First-principles data

[DFT (r2SCAN)] KGeVCl₆ (space group P312), (11-20) surface plane, 9.8 Å slab (remark: doubtful: the result may have an error that comes from the set-up or the analysis): highest spin moment of any atom = 1.819 μB
[BEEF-vdW] Mg₅Ni₃O₈ (space group R-3m): highest spin moment of any atom = 1.549 μB
[r2SCAN+D3(BJ)] VOF2 (space group Imm2), sheet, 1 layer: highest spin moment of any atom = 1.078 μB
[rMS-RPBEl] PuOF (plutonium oxyfluoride) (space group P4/nmm): highest spin moment of any atom = 5.017 μB
[HISS] K₂VBr₆ (space group C2/m): highest spin moment of any atom = 1.084 μB
[DFT (LDA)] RbCrS₂O₈ (space group P-3), P_O center (4-fold site), 1 out of 24 (remark: doubtful): highest spin moment of any atom = 2.950 μB
[PBEsol+SOC] Li₅CrCl₈ (space group Cmmm): highest spin moment of any atom = 2.858 μB, maximum absolute local orbital moment = 0.021 μB
[hybrid DFT (HSE06)] RuTlF₆ (space group R-3m): highest spin moment of any atom = 2.270 μB
[DFT (r2SCAN)] VPt₃S₃Se₅ (space group Cm), sheet, thickness 1 layer: highest spin moment of any atom = 1.262 μB
[DFT (LDA)] CsMnAs (space group P4/nmm): highest spin moment of any atom = 3.153 μB
[DFT-PBEsol] triclinic copper(II) tungstate (space group P-1), (100) surface plane, 4.6 Å slab (remark: not the ground state; doubtful: differences from other cells or methods may come from unequal k-meshes, smearings or other settings): highest spin moment of any atom = 0.267 μB
[hybrid DFT (HSE06)] Co₃CuAl₂ (space group P4mm): highest spin moment of any atom = 1.963 μB
[TASK] Mg₂FeTaO₆ (space group R3) (remark: not the ground state): highest spin moment of any atom = 4.189 μB
[PBEsol+U] NiV₂O₆ (nickel metavanadate) (space group Amm2): highest spin moment of any atom = 1.711 μB
[DFT (r2SCAN)] LaCrF₆ (space group Fm-3m), (001) surface plane, 4.2 Å slab: highest spin moment of any atom = 2.458 μB
[DFT (r2SCAN)] Ba2LaTaO6 (space group R-3), Te substituting for Ta, 1 in 4: highest spin moment of any atom = 0.165 μB
[DFT (r2SCAN)] CaCoMnGe₂ (space group I-4m2): highest spin moment of any atom = 3.507 μB
[DD-PBE0] FrRb₃Te₂ (space group P-4m2), I_Te center, 1 out of 8: highest spin moment of any atom = 0.006 μB
[hybrid DFT (HSE06)] Ba2CrO3F (space group P4/nmm), (100) surface, 5.9 Å film: highest spin moment of any atom = 2.510 μB
[hybrid DFT (HSE06)] Fe₂PdNi (space group I4/mmm), (100) surface plane, 9.0 Å slab: highest spin moment of any atom = 3.421 μB
[SOGGA] LaCrSe₃ (space group Pnma): highest spin moment of any atom = 2.911 μB
[DFT-PBEsol] FeF₂ (ferrous fluoride) (space group Pbcn) (remark: not the ground state): highest spin moment of any atom = 3.546 μB; vs measured: FeF2 (P42/mnm): ordered moment 4.05 μB (for Fe, at a low temperature)
[DFT-PBEsol] Pu₂O₂S (plutonium(III) oxysulfide) (space group P-3m1): highest spin moment of any atom = 4.201 μB
[DFT (r2SCAN)] PtNi₂Cu₃ (space group Cm), Pt_Cu (q = 0) center (site 3 of 3), 36 atoms per supercell: highest spin moment of any atom = 0.665 μB
[hybrid DFT (HSE06)] Mg₃MoO₆ (space group R-3), Hᵢ (q = 0) center, 40 atoms per supercell (remark: doubtful: differences from other cells or methods may come from unequal k-meshes, smearings or other settings): highest spin moment of any atom = 0.588 μB
[EV93] CaVAs2O8 (space group C2/m), (100) surface, 8.0 Å film: highest spin moment of any atom = 0.264 μB
[DFT (r2SCAN)] perovskite gadolinium scandate: highest spin moment of any atom = 6.850 μB
[hybrid DFT (HSE06)] CsMnVCl₆ (space group P312): highest spin moment of any atom = 4.571 μB
[hybrid DFT (HSE06)] BaGd₂CoO₅ (space group Immm): highest spin moment of any atom = 6.931 μB
[TASK] Gd2Ti2O7 (space group Fd-3m): highest spin moment of any atom = 6.743 μB; vs measured: ordered moment 7 μB (pyrochlore, polycrystal, for Gd, 0.8 K, on the ordered three quarters of Gd spins, intermediate phase, 160Gd-enriched, polarised neutron diffraction)
[DFT-PBEsol] LiNbFeSn (space group F-43m), (110) surface plane, 4.3 Å slab: highest spin moment of any atom = 1.442 μB
[hybrid DFT (HSE06)] KGdTe2 (space group R-3m): highest spin moment of any atom = 7.064 μB